Computed values

DFT (PBEsol) gives cubic MgYAuGa [F4̄3m] a ρ(300 K) of 14.2 μΩ cm. EAM (force field) predicts that δ-Pd₂Al₃ (-1% (112̄0) biaxial strain) has a wavenumber of the lowest-lying optical phonon at the Brillouin zone centre (negative if imaginary) of 72.26 cm⁻¹. HSE12 predicts that trigonal AlBP₂ [P3m1] (at 6 GPa) has an atomic volume of 15.0 Å³/atom. HISS+SOC gives trigonal SrZrP₂O₈ [P3̄] a theoretical Eg^dir of 6.555 eV, a harmonic average of the effective mass of holes over crystal directions of 2.148 m_0, a shear modulus (VRH average) of 43.86 GPa, a modulus of elasticity (Hill average) of 110.3 GPa, a c11 of 181.1 GPa and a c12 of 91.24 GPa. DFT (r2SCAN) predicts that tetragonal NiPdSi₄ [P4/mmm] has an atomic volume of 14.5 Å³/atom. MACE-MPA-0 (machine-learned potential) predicts that tetragonal Nb₃Mn₂Fe [P4/mmm] has a c44 of 64.48 GPa, a Poisson's ratio (Voigt–Reuss–Hill average) of 0.342, an aggregate compressional wave velocity VP of 6.027 km/s, a transverse elastic wave velocity in the polycrystal of 2.954 km/s and a θD^el of 405.4 K. PET-OMAD-S (machine-learned potential) gives orthorhombic Hg₃BeSeTe₃ [Pmm2] a wavenumber of the lowest-lying optical phonon at the Brillouin zone centre (negative if imaginary) of 16.72 cm⁻¹. DFT (r2SCAN) gives MoO2 [Fm-3m] an atomic volume of 9.9 Å³/atom. In experiments on MoO2 (P21/c), the volume is 10.83 Å³/atom (diffraction). rVV10 gives monoclinic HfTiS₃Se [Cm] (remark: doubtful: it relaxed to a cell whose proportions differ from the given one's by over 8%) an atomic volume of 22.0 Å³/atom. GW (G0W0@r²SCAN) predicts that rhombohedral ZrS₂ [R3̄m] (+3% biaxial strain parallel to (0001), zero out-of-plane strain) has a theoretical Eg^dir of 2.572 eV. DFT (PBEsol) predicts that tetragonal WCo₄Al₃ [I4/mmm] has a transverse elastic wave velocity in the polycrystal of 3.517 km/s and a θD^el of 511.0 K. PET-OMat-S (machine-learned potential) gives trigonal BeZnSeTe [P3m1] (at 0.5 GPa) an atomic volume of 23.0 Å³/atom. DFT (r2SCAN) gives elpasolite Cs₂NaScBr₆ an enthalpy of formation of -2.14 eV per atom. DFT (PBEsol) predicts that ZrAgGa2 [P4/mmm] (-1.5% biaxial strain in the (001) plane) (remark: without LO-TO splitting) has a highest Γ-point phonon frequency of 229 cm⁻¹. hybrid DFT (HSE06) predicts that rhombohedral NaLi₂MoF₆ [R3̄] ([0001] axis strained uniaxially by +3%) (remark: doubtful: two programs disagree under PBEsol) has a longest F–neighbour distance in the first coordination sphere of 2.429 Å. DFT (r2SCAN) predicts that monoclinic Ti₂Sn₂O₇ [C2/m] has a theoretical Eg^dir of 1.038 eV.